Calculated properties

With PBEsol, we obtain for v_{Pb}^{×} (site 2 of 2) in SnPb3Te4 in Cmmm (32-atom host supercell, chemical potentials taken from the elemental phases) an energy of formation of 1.58 eV. With N12-SX, we obtain for As substituting for Ta in rock-salt TaC in Fm-3m (1 in 27) an electronic density of states near the Fermi level (within about 0.4 eV) of 0.205 states/eV per atom. With HSE06, we obtain for the (001) surface of alpha-cristobalite SiO2 in P41212 (8.8 Å film) a mean nearest-neighbour distance of 1.578 Å, a geometric slab thickness excluding atomic radii of 8.025 Å and a shortest interatomic distance of 1.509 Å. With r2SCAN, we obtain for Pt3PdSi4 in Pm an electronic density of states near the Fermi level (within about 0.4 eV) of 0.242 states/eV per atom, a Voigt–Reuss–Hill shear modulus of 75.93 GPa, an aggregate Young's modulus Y (VRH) of 200.1 GPa, a ΔH_mix relative to PtSi (Pnma) and PdSi (Pnma) of -7.703 meV/atom, a polycrystalline Poisson's ratio ν (Hill average) of 0.318 and a polycrystalline P-wave velocity of 5.055 km/s. Calculations on RuCa2Si2 in C2/m with PBEsol yield an electronic density of states near the Fermi level (within about 0.4 eV) of 0.532 states/eV per atom. Calculations on FeTaTe2 in P3m1 with HSE06+D3(BJ) yield a magnetic moment of 0.25 μ_B/atom. With PBEsol, we obtain for a neutral O interstitial in Ti5Co3 in P63/mcm (32-atom cell) an electronic density of states near the Fermi level (within about 0.4 eV) of 1.091 states/eV per atom. Calculations on v_{Na}^{×} in disodium hexafluorozirconate (Na2ZrF6) in P-31m (27-atom host supercell, chemical potentials taken from the elemental phases) with r²SCAN+D3(BJ)-ATM yield an energy of formation of 7.62 eV. With r²SCAN+SOC, we obtain for the (100) surface of WYN3 in Ama2 (7.5 Å thin film) (remark: doubtful: it includes the strain energy of another functional's geometry) a surface energy per unit area of 1.42 J m⁻². With N12, we obtain for the (110) surface of Sn2SSe2Te in Imm2 (16.3 Å film) an E_vac − E_F of 4.57 eV. With HSE06, we obtain for SnZnKCs in Ama2 a calculated energy gap of 0.98 eV. With HISS, we obtain for the (11-20) surface of Sc2TeS in P63/mmc (3.8 Å film) an electronic density of states near the Fermi level (within about 0.4 eV) of 0.516 states/eV per atom. Calculations on Rh_{Si} in fluorite-type cobalt disilicide in Fm-3m (1/16 substitution) with vdW-DF3-opt2 yield a substitution energy of 0.68 eV. Calculations on a sheet of TaPt2SSe5 in Cm (1 layer) with rVV10 yield a cleaving energy of 0.45 J m⁻². With PBEsol, we obtain for Ti3HfC2 in P-3m1 an electronic density of states near the Fermi level (within about 0.4 eV) of 0.828 states/eV per atom, a Voigt–Reuss–Hill shear modulus of 58.84 GPa, an aggregate Young's modulus Y (VRH) of 154.5 GPa, a C11 of 333.5 GPa, a C12 of 54.62 GPa and a C13 of 55.52 GPa. With PBEsol, we obtain for NiPt4Co3 in I4/mmm an atomic volume of 12.9 Å³/atom. With PBEsol, we obtain for Hf6Sb2As in P-62m a calculated energy gap of 0.00 eV. With PBEsol, we obtain for Sn_{Si} (site 2 of 4) in RuSi4P4 in P1 (1/16 substitution) (remark: doubtful: the cell isn't fully relaxed) a calculated widest DOS gap near the Fermi level E_F of 1.305 eV and a calculated energy of the lowest unoccupied state relative to the highest occupied state of 1.305 eV. In experiments on undoped RuSi4P4 (P1), the optical gap is 1.9 eV (at an unstated temperature, by diffuse reflectance). With PBEsol, we obtain for Nb5Ta2 in C2/m an electronic density of states near the Fermi level (within about 0.4 eV) of 1.340 states/eV per atom. Calculations on the (010) surface of Ni3W4 in Cm (6.6 Å thin film) with SOGGA (remark: doubtful: it includes the strain energy of another functional's geometry) yield a surface energy per unit area of 3.20 J m⁻². With LDA, we obtain for WTa2TiN4 in P3m1 an electronic density of states near the Fermi level (within about 0.4 eV) of 0.257 states/eV per atom. With HISS+SOC, we obtain for the (010) surface of HgGeSe in P21/m (5.9 Å thin film) a CBM depth below vacuum of 3.89 eV. With MACE-MPA-0 (machine-learned potential), we obtain for Ti2CuPtAl4 in P4/mmm a ΔH_mix relative to TiCuAl2 (P4/mmm) and TiPtAl2 (P4/mmm) of -31.90 meV/atom. With r²SCAN+D3(BJ), we obtain for the (010) surface of SrHOBr in C2/m (6.4 Å thin film) a surface energy per unit area of 0.55 J m⁻².